CsYbP2O7 (P21/c): theory against experiment

Volume: calculated: r2SCAN meta-GGA 16.42 Å³/atom | lab: 16.20 Å³/atom (diffraction)